Computed values

| Formula | Space group | System | measured | Theory | Remark | Volume [Å³ per atom] |
|---|---|---|---|---|---|---|
| Ga2Al2N3As | P3m1 | +1% uniaxial strain along [11-20] | - | CHGNet 0.3.0 (machine-learned potential) | doubtful: it relaxed to a cell whose proportions differ from the given one's by over 8% | 14 |
| B5NP4 | Cm, #8 | uniaxial [010] strain of -1% | - | GGA-PBEsol | - | 10 |
| HgSO4 | Pmn21, #31 | - | volume = 12.59 Å³/atom (diffraction) | r2SCAN meta-GGA | - | 13 |
| IrCo | R-3m, #166 | - | - | GGA-PBEsol | - | 12 |
| Cd5Hg3Te8 | Pm, #6 | +1.5% equibiaxial strain in (010) | - | Stillinger-Weber (force field) | - | 34 |
| Fe3GaN | Pm-3m, #221 | - | - | GGA-PBEsol | - | 10 |
| WMoN2 | P3m1 | - | - | PET-MAD-S 1.6 (machine-learned potential) | - | 10 |
| Pb2SnSe2Te | I4mm, #107 | - | - | PET-MAD-S 1.6 (machine-learned potential) | - | 31 |